Simulation summary

| Crystal | Symmetry | lab value | Method | Result |
|---|---|---|---|---|
| V₂Co₃IrGa₂ | P4̄m2, No. 115 | - | DFT (PBE) | maximum local moment m_max 1.21 Bohr magnetons; magnetization 0.46 T; magnitude of the spin polarisation P at the Fermi energy 98 %; ferromagnetic stabilization energy relative to the lowest competing magnetic order 39 meV per magnetic atom |
| Cr2VF6 | P21/c | - | r2SCAN+U | maximum local moment m_max 3.13 Bohr magnetons; magnetization 1.12 T; ferromagnetic stabilization energy relative to the lowest competing magnetic order 2 meV per magnetic atom |
| Ca2CuO2Cl2 | I4/mmm | ordered moment = 0.25 μB (for Cu, neutron diffraction) | hybrid DFT (HSE06) | maximum local moment m_max 0.67 Bohr magnetons; magnetization 0.00 T |
| Lu₂ScGe₂ | P4/mbm, No. 127 | - | DFT (r2SCAN) | maximum local moment m_max 0.13 Bohr magnetons; magnetization 0.05 T; magnitude of the spin polarisation P at the Fermi energy 6 % |
| Cs₂Mn₃S₄ | Ibam, No. 72 | - | hybrid DFT (HSE06) | maximum local moment m_max 4.30 Bohr magnetons; magnetization 0.00 T; ferromagnetic stabilization energy relative to the lowest competing magnetic order -181 meV per magnetic atom |
| UWB₄ | Cmmm, No. 65 | - | DFT (r2SCAN) | maximum local moment m_max 1.58 Bohr magnetons; magnetization 0.00 T; magnitude of the spin polarisation P at the Fermi energy 0.0 %; ferromagnetic stabilization energy relative to the lowest competing magnetic order -25 meV per magnetic atom |
| ZnFe₂TcO₆ | R3, No. 146 | - | DFT (r2SCAN) | maximum local moment m_max 3.79 Bohr magnetons; magnetization 0.22 T |
| Ga₂IrO₆ | P4₂/mnm, No. 136 | - | DFT (r2SCAN) | maximum local moment m_max 0.35 Bohr magnetons; magnetization 0.00 T; magnitude of the spin polarisation P at the Fermi energy 0.0 %; ferromagnetic stabilization energy relative to the lowest competing magnetic order -16 meV per magnetic atom |